Co6C13O12S2 (Cc): theory against experiment

### Volume
| source | value | notes |
|---|---|---|
| r2SCAN+rVV10 | 15.08 Å³/atom | calculated |
| expt. | 16.59 Å³/atom | diffraction |